Pd4Cu3Sn2 (space group C2/m), -2% biaxial strain in the (100) plane
functional: HISS
volume: 15 Å³ per atom

TiRh4Zn2Ge (space group P4/mmm, tetragonal), under biaxial strain of -2% in the (001) plane
functional: DFT-r2SCAN
volume: 13 Å³ per atom

Pb5S2SeTe2 (space group I4mm, tetragonal), under biaxial strain of +0.8% in the (110) plane
functional: DFT-r2SCAN
volume: 32 Å³ per atom

C12H14N2O2Te4 (space group P2_1/c, monoclinic)
functional: rVV10
volume: 13 Å³ per atom

MnFe3N4 (space group Pc, monoclinic)
functional: DFT-r2SCAN
volume: 9 Å³ per atom

Sr2ZrPt3Sb4 (space group P-4m2, tetragonal)
functional: DFT-PBEsol
volume: 24 Å³ per atom

Hf2SnS5Se (space group P3m1, trigonal), under biaxial strain of -3% in the (0001) plane
functional: HSE06+D3
volume: 22 Å³ per atom

TiNbRu3Al3 (space group Pmm2)
functional: vdW-DF3-opt2
volume: 15 Å³ per atom

Cu6Sn (space group R-3m, rhombohedral)
functional: PET-OMAD-S (machine-learned potential)
volume: 13 Å³ per atom

PS2 (space group C2/m)
functional: DFT (LDA)
remark: doubtful: it relaxed to a cell whose proportions differ from the given one's by over 8%
volume: 20 Å³ per atom

C18Br6 (space group Fdd2, orthorhombic), external pressure of 1.5 GPa
functional: vdW-DF2
volume: 19 Å³ per atom
observed: C18Br6 (Fdd2) at ambient pressure: volume 19.28 Å³/atom (150 K, diffraction)

Pd2AgSn (space group P4/mmm, tetragonal)
functional: r²SCAN+SOC
volume: 17 Å³ per atom

arsenic(V) chloride (space group C2/m, monoclinic), external pressure of 0.5 GPa
functional: r²SCAN+D3(BJ)
volume: 25 Å³ per atom

InGa6As7 (space group R3m, rhombohedral)
functional: DFT-PBEsol
volume: 23 Å³ per atom

Sr2LuBiO6 (space group C2/m, monoclinic), under biaxial strain of +1.6% in the (010) plane
functional: DFT-r2SCAN
volume: 15 Å³ per atom

CdSn4Se5 (space group I4/m, tetragonal), under biaxial strain of +0.75% in the (001) plane
functional: DFT-PBEsol
volume: 26 Å³ per atom

Hf4Si2CP (space group P-3m1, trigonal)
functional: revTPSS
volume: 17 Å³ per atom

Ta3AgAu2Zn6 (space group Cmmm, orthorhombic)
functional: r²SCAN+rVV10
volume: 15 Å³ per atom

HfAu4Zn (space group C2/m, monoclinic)
functional: MACE-MPA-0 (machine-learned potential)
volume: 18 Å³ per atom

CaNiO2 (space group P4/mmm, tetragonal)
functional: rigid-ion Morse (force field)
remark: doubtful: it relaxed to a cell whose proportions differ from the given one's by over 8%
volume: 12 Å³ per atom

ZrCu4Zn (space group F-43m, cubic)
functional: DFT-PBEsol
volume: 13 Å³ per atom

Gd2Ni8AlGe (space group Immm, orthorhombic)
functional: DFT-r2SCAN
volume: 14 Å³ per atom

In6PN2Sb3 (space group Cm, monoclinic)
functional: N12
volume: 26 Å³ per atom

Pt2Mo-type VNi2 (space group Immm)
functional: MACE-MPA-0 (machine-learned potential)
volume: 12 Å³ per atom
observed: volume 11.57 Å³/atom (diffraction)